First-principles data

NiMgO2 (R-3m, #166) (+2.4% biaxial strain parallel to (0001)) was studied in mBJ, where its highest spin magnetic moment among all atomic sites equals 1.771 μB.
CuPt-type In0.5Ga0.5As was studied in DFT (PBE), where its bulk elastic modulus equals 53 GPa.
Within DFT (PBEsol), LiMgN (Pnma) (-1.5% biaxial strain in the (100) plane) (remark: without LO-TO splitting) is found to have a top zone-centre optical mode of 629 cm^-1.
Within PBEsol+D3, CuAu-type InCuSe2 is found to have a volume per atom of 24 Å³/atom. When InCuSe2 (I-42d) is measured, the volume is 24.30 Å³/atom (293 K, diffraction).
ordered Ge2.5Sn0.5N4 (Pm, #6) (-0.5% biaxial strain parallel to (100)) was studied in DFT (PBE), where its distance from tin to the furthest atom in its first coordination sphere equals 2.043 angstrom and its strain component in the direction normal to (100) equals 0.396 %.
ordered TiSi0.75Ge0.25 (P2/m, #10) was studied in PET-OMat-S (machine-learned potential), where its bulk elastic modulus equals 122 GPa.
Within DFT (PBE), VZrHfN3 (Imm2, #44) (-2% biaxial strain parallel to (001)) is found to have a net magnetization of 0.2 μB/atom.
SrPbTi2O6 (P4/mmm) was studied in revTPSS (remark: doubtful), where its hole effective mass m_h* harmonically averaged over directions equals 1.398 m_0.
ZnBeSTe (Cm, #8) was studied in DFT (PBEsol), where its calculated band gap equals 1.6 eV.
SiGe (Cm) was studied in GW (G0W0@PBE), where its calculated band gap equals 0.9 eV. As measured, Si0.5Ge0.5 (alloy, amorphous) has an optical gap of 1.45 eV (film, hydrogenated a-Si,Ge:H, about 50 at.% Ge, glow discharge, Tauc plot).
Within LAK, CSi7 (Amm2, #38) (under 1.5 GPa pressure) is found to have a DOS near E_F (about ±0.2 eV) of 0.041 states/eV per atom.
CdS (P63mc, #186) was studied in DFT (LDA) (remark: doubtful), where its direction-averaged optical dielectric constant equals 6.725 and its mean long-wavelength refractive index equals 2.593. In the lab, CdS (greenockite, P63mc) shows a refractive index of 2.5. In the lab, CdS (wurtzite, P63mc) shows an electronic permittivity of 5.4.
CdSb (Pbca, #61) (-1% biaxial strain parallel to (010)) was studied in DFT (PBE), where its distance from antimony to the furthest atom in its first coordination sphere equals 3.155 angstrom and its strain component in the direction normal to (010) equals 0.828 %.
Within DFT (PBEsol), PtCu (P-6m2, #187) is found to have a volume per atom of 13 Å³/atom.
Within BLYP, Ni2NH (P-4m2) (at 8 GPa) (remark: doubtful) is found to have a DOS near E_F (about ±0.2 eV) of 0.251 states/eV per atom.
Ge8S2Se5Te (Pm) (+2% uniaxial strain along [100], other dimensions held) was studied in DFT (r2SCAN), where its calculated band gap equals 1.0 eV.
Au4Li12SO11 (Amm2, #38) (uniaxial [010] strain of +0.75%) was studied in PBE0@PBE (remark: doubtful: the step to a band edge, which was taken from another method's bands, may not hold here), where its calculated band gap equals 3.5 eV.
Within DFT (PBE), Al4In4N5P3 (Pm, #6) is found to have an avg. 1NN shell distance (In site) of 2.237 angstrom.
Within PBE+U, EuRhSi (Pnma) is found to have a volume per atom of 19 Å³/atom.
Within DFT (PBEsol), Ag3Br2I (I4/mmm, #139) is found to have a volume per atom of 24 Å³/atom.
ordered Ta0.5Nb0.5Co3 (P-6m2, #187) was studied in DFT (r2SCAN), where its a equals 5.119 angstrom, its length of lattice vector c equals 4.115 angstrom, its volumetric mass density equals 11.16 g/cm^3 and its ⟨d_NN⟩ equals 2.456 angstrom.
VTiNb2Se8 (C2/m, #12) ((001) biaxial strain, ε_∥ = +1.5%, ε_⊥ = 0) was studied in DFT (PBEsol), where its DOS near E_F (about ±0.4 eV) equals 0.599 states/eV per atom, its spin polarisation in the vicinity of the Fermi level equals 30.06 %, its highest spin magnetic moment among all atomic sites equals 1.416 μB, its strain energy equals 3.886 meV atom⁻¹ and its average in-plane stress (σ_xx + σ_yy)/2 (tensile > 0) equals 2.140 GPa.
Within DFT (r2SCAN), PbSnSeTe (P4/mmm, #123) (ε = +3% along [001], all other strain components zero) is found to have a ⟨d_NN⟩ of 3.158 angstrom, a shortest Te nearest-neighbour distance of 3.158 angstrom and a distance from tellurium to the furthest atom in its first coordination sphere of 3.233 angstrom.
Ti2HfSr3O9 (P4/mmm, #123) (-1% biaxial strain parallel to (001)) was studied in HSEsol, where its calculated band gap equals 3.1 eV.